Simulation summary

Calculations on Cd1 La1 P1 S1 (space group #166) (constrained to the LaZnPS lattice) with B3PW91 yield a calculated smallest valence-to-conduction band gap at the same k-point of 2.363 eV. With evGW0@r2SCAN, we obtain for As4 B2 Ga1 In1 (space group #1) ((001)-plane biaxial strain: +0.75%) a calculated smallest valence-to-conduction band gap at the same k-point of 0.541 eV. With r²SCAN, we obtain for Cu2 Hf1 S4 Zn1 (space group #31) a calculated smallest valence-to-conduction band gap at the same k-point of 1.702 eV. Calculations on KCu3S2 (space group R-3m) with optB88-vdW (remark: doubtful: the gap is so narrow that the bands may be crossed or inverted) yield a calculated smallest valence-to-conduction band gap at the same k-point of 0.121 eV. In experiments on KCu3S2 (C2/m), the band gap is 1.46 eV (powder, UV-vis absorption). Calculations on AgInS2 (space group R-3m) (at 16 GPa) with r²SCAN yield a calculated smallest valence-to-conduction band gap at the same k-point of 0.355 eV. Experiment gives AgInS2 (chalcopyrite, I-42d) at ambient pressure a band gap of 1.87 eV (300 K). Calculations on kyanite (Al$_{2}$SiO$_{5}$) (space group #2) (-1.5% [010] uniaxial strain) with HSE yield a calculated smallest valence-to-conduction band gap at the same k-point of 7.928 eV, an E(ε) − E(0) of 2.278 meV atom⁻¹ and a uniaxial stress (+ tensile, − compressive) of -5.137 GPa. Measurements on unstrained Al2SiO5 (kyanite, P-1) find a band gap of 9.4 eV (300 K, normal-incidence specular reflectance). Calculations on monoclinic hafnium oxide (space group #14) ([010]–[001] shear strain: +3%) with DD-RSH-CAM yield a calculated smallest valence-to-conduction band gap at the same k-point of 6.803 eV. When unstrained HfO2 (monoclinic, P21/c) is measured, the smallest direct gap is 5.61 eV (powder, 300 K, diffuse reflectance). Calculations on Ba3Sc2Bi4 (space group C2/m) with r2SCANh yield a calculated smallest valence-to-conduction band gap at the same k-point of 1.159 eV. Calculations on Ge1 S4 Si1 (space group #82) (-3% (100) biaxial strain, out-of-plane dimension fixed) with HSE yield a calculated smallest valence-to-conduction band gap at the same k-point of 3.907 eV, an E(ε) − E(0) of 11.02 meV atom⁻¹ and an average in-plane normal stress (+ tensile, − compressive) of -2.525 GPa. With GW (G0W0@PBE), we obtain for Ge1 O4 Si1 (space group #65) a calculated smallest valence-to-conduction band gap at the same k-point of 5.700 eV. With DD-r2SCANH, we obtain for Ga1 La1 N2 (space group #152) (uniaxially strained by -3.6% along [0001], zero transverse strain) a calculated smallest valence-to-conduction band gap at the same k-point of 4.368 eV. Calculations on Hf1 La2 O6 Pb1 (space group #146) (constrained to the La$_{2}$PbTiO$_{6}$ lattice) with HSE yield a calculated smallest valence-to-conduction band gap at the same k-point of 4.410 eV and an optical transition energy (median) of 9.265 eV.